Simulation summary

When PbMgSSe (P-6m2) (+1.6% biaxial strain parallel to (0001), zero out-of-plane strain) is calculated with DFT (PBEsol) (remark: doubtful), the static relative permittivity is 40.4. When Mg<sub>4</sub>KPAs<sub>2</sub> (P4/mmm) is calculated with DFT (PBEsol) (remark: doubtful), the static relative permittivity is 17.0. When cesium titanium iodide (Fm-3m) is calculated with N12 (remark: doubtful), the static relative permittivity is 10.8. We ran DFT (PBEsol) on ordered Zr<sub>0.5</sub>Ti<sub>0.5</sub>NiSi (P-4m2) (remark: doubtful) and found that its static relative permittivity is 27.4. We ran DFT (PBEsol) on Li6UO6 (R-3m) (+3% uniaxial strain along [1-100]) and found that its static relative permittivity is 7.1. When beta-Si3N4 (P63/m) (-0.8% uniaxial strain along [0001]) is calculated with DFT (PBEsol), the static relative permittivity is 8.2. Experimentally, unstrained Si3N4 (P63/m) has a static permittivity of 7.9 (ceramic, hot-pressed, at 10 GHz). When double perovskite Ba2CdWO6 (Fm-3m) (at 6 GPa) is calculated with DFT (PBEsol), the static relative permittivity is 32.6. When YSO (Cm) is calculated with DFT (PBEsol), the static relative permittivity is 14.4. We ran DFT (PBEsol) on ordered Mg<sub>0.5</sub>Cd<sub>0.25</sub>Zn<sub>0.25</sub>O (P3m1) (+2.4% biaxial strain parallel to (0001), zero out-of-plane strain) (remark: doubtful) and found that its static relative permittivity is 9.2. When lutetium fluoride (Pm-3m) (uniaxially strained by -1.2% along [001]) is calculated with DFT (PBEsol), the static relative permittivity is 6.8. As measured, unstrained LuF3 (Pnma) has a static permittivity of 9.629 (along b, 295 K, polarized infrared reflectance). We ran DFT (PBEsol) on AlCuMg<sub>2</sub>S<sub>4</sub> (I-42m) and found that its static relative permittivity is 7.6. When ULa<sub>6</sub>O<sub>12</sub> (R-3) ((0001) plane strained biaxially by +1.5%) is calculated with r2SCAN meta-GGA, the static relative permittivity is 19.0. We ran DFT (PBEsol) on boron oxide-II and found that its static relative permittivity is 6.2. In the lab, B2O3 (amorphous) shows a static permittivity of 3.2 (trace sodium oxide impurity). We ran DFT (PBEsol) on Hf<sub>2</sub>ZrBaO<sub>7</sub> (C2) and found that its static relative permittivity is 23.0. We ran r2SCAN+D3(BJ) on C<sub>6</sub>H<sub>8</sub>Tl<sub>2</sub>O<sub>4</sub> (P-1) and found that its static relative permittivity is 5.9. We ran DFT (PBEsol) on AgYO<sub>2</sub> (P6<sub>3</sub>/mmc) and found that its static relative permittivity is 10.6.